r2SCAN+U run on tetragonal CuFeRhO4 (P4_122) finished: site moments (Cu) = -0.57 μB, site moments (Fe) = 3.97 μB, site moments (Rh) = -0.05 μB
r2SCAN+U run on CsSrUBr6 (P-31c) finished: site moments (U) = 2.79 μB
DFT (r2SCAN) run on cubic CeSn3 (Pm-3m) finished: site moments (Ce) = 0.94 μB
DFT (r2SCAN) run on tetragonal Y2Nb2Ge2C (I4/mmm) finished: site moments (Y) = 0.03 μB
DFT (r2SCAN) run on monoclinic Ag2RhF6 (P2_1/c) finished: site moments (Ag) = 0.14 μB, site moments (Rh) = 0.35 μB
r2SCAN+U+rVV10 run on trigonal RbSnVCl6 (P312) finished: site moments (V) = 1.79 μB
DFT (r2SCAN) run on tetragonal Pd4Pt (I4/m) finished: site moments (Pd) = 0.43 μB, site moments (Pt) = 0.58 μB
DFT (r2SCAN) run on trigonal Mn4Fe2Ga3 (P-3m1) finished: site moments (Fe) = 2.76 μB
DFT (r2SCAN) run on cubic Rh2NbIn (Fm-3m) finished: site moments (Rh) = 0.40 μB, site moments (Nb) = 0.24 μB
DFT (r2SCAN) run on tetragonal Nb5MnRu10B4 (P4/m) finished: site moments (Mn) = 3.47 μB
r2SCAN+U run on KScPuBr6 (P-31c) finished: site moments (Sc) = 0.20 μB, site moments (Pu) = 5.39 μB
DFT (r2SCAN) run on tetragonal Ca2FeIr3Ga4 (P-4m2) finished: site moments (Ca) = -0.03 μB, site moments (Fe) = 2.80 μB
DFT (r2SCAN) run on orthorhombic NaPdPu2S4 (Cmcm) finished: site moments (Pd) = -0.32 μB, site moments (Pu) = 4.56 μB
r2SCAN+rVV10 run on BaSrCuAl (R3m) finished: site moments (Ba) = 0.07 μB
r2SCAN+rVV10 run on triclinic C20H16N14Ni (P-1) finished: site moments (Ni) = 1.63 μB
DFT (r2SCAN) run on tetragonal Mn4CoIrSi2 (P-4m2) finished: site moments (Co) = 1.39 μB, site moments (Ir) = 0.03 μB
DFT (r2SCAN) run on CeB12H12 (P31c) finished: site moments (Ce) = 1.60 μB
DFT (r2SCAN) run on tetragonal ZrTiGa (P4/nmm) finished: site moments (Ti) = 0.72 μB
DFT (r2SCAN) run on L21 CeCu2In finished: site moments (Ce) = 0.79 μB [lab value: ordered moment 0.4 μB (single crystal, for Ce, neutron scattering)]
DFT (r2SCAN) run on PdRuF5 (P-1) finished: site moments (Pd) = 1.16 μB
DFT (r2SCAN) run on tetragonal RbNaTcO4 (I-4) finished: site moments (Tc) = 0.43 μB, site moments (O) = 0.06 μB
DFT (r2SCAN) run on orthorhombic HfCrB4 (Pbam) finished: site moments (Hf) = -0.03 μB, site moments (Cr) = 1.16 μB
DFT (r2SCAN) run on rhombohedral La2Mn2Co15 (R-3m) finished: site moments (La) = -0.26 μB, site moments (Mn) = 3.52 μB
DFT (r2SCAN) run on Pd2PtAu (R-3m) finished: site moments (Pd) = 0.30 μB, site moments (Pt) = 0.40 μB